We ran HSE on CuTe2Y [Pnma] and found that its calculated Eg is 1.21 eV. In the lab, CuTe2Y (low-temperature trigonal, P-3m1) shows a band gap of 0.6 eV (ceramic). We ran vdW-DF-cx on Cl6GeRb2 [Fm-3m] and found that its calculated Eg is 1.92 eV. When BBa2H7 [P3m1] is calculated with r²SCAN, the calculated Eg is 2.36 eV. When BiNbRu [F-43m] is calculated with HSE, the calculated Eg is 1.09 eV. When BiLaO2Se [I4mm] is calculated with HSE, the calculated Eg is 2.27 eV. When Ag4Hg3O14Y6 [P63/m] is calculated with HSE, the calculated Eg is 3.85 eV. When Ni3Th7 [P63mc] is calculated with GGA-PBE, the calculated Eg is 0.00 eV. Experimentally, it has a band gap of 0 eV (D10_2, Fe3Th7 type, a metal, no gap). When F8ThTi [Amm2] is calculated with HSE, the calculated Eg is 5.44 eV. When Mg4S3Te [P-6m2] is calculated with HSE, the calculated Eg is 1.59 eV. We ran HSE on GaCl2 [Pnna] and found that its calculated Eg is 4.84 eV. We ran HSE on F4HgPb [Fddd] and found that its calculated Eg is 4.03 eV. When F6GaY [R-3] is calculated with HSE, the calculated Eg is 9.31 eV. When KPSe4Sr [P21/m] is calculated with r2SCAN+rVV10, the calculated Eg is 1.88 eV. When CuAu-ordered AlAs2Ga [P-4m2] is calculated with HSE, the calculated Eg is 1.88 eV. We ran GGA-PBE on Al6CaCsSi2 [P4/mmm] and found that its calculated Eg is 0.00 eV. We ran HSE on TaO(PO4) [Cmcm] and found that its calculated Eg is 4.63 eV.